Computed values

[BEEF-vdW] Pd2Au2AgCu2 (C2/m, No. 12): volume = 16.0 A^3/atom
[PET-OMat-S (machine-learned potential)] güggenite (MgCu2O3): volume = 10.4 A^3/atom; vs measured: volume 9.94 Å³/atom (diffraction)
[DFT-HSE06] ZrTi2TaGe2 (P4mm, No. 99): volume = 17.0 A^3/atom
[PET-MAD-S 1.6 (machine-learned potential)] Al3BAs2P2 (Cm, No. 8): volume = 19.3 A^3/atom
[r2SCAN+D3(BJ)] SrLa4Pt4 (I4/m, No. 87): volume = 30.1 A^3/atom
[MACE-MPA-0+D3(BJ) (machine-learned potential)] β-barium hexafluorozirconate: volume = 15.5 A^3/atom; vs measured: volume 15.02 Å³/atom (293 K, diffraction)
[DFT-r2SCAN] HfZrPd2Ge2 (Cm, No. 8): volume = 17.6 A^3/atom
[DFT-r2SCAN] SiGeC2 (P-4m2): volume = 11.1 A^3/atom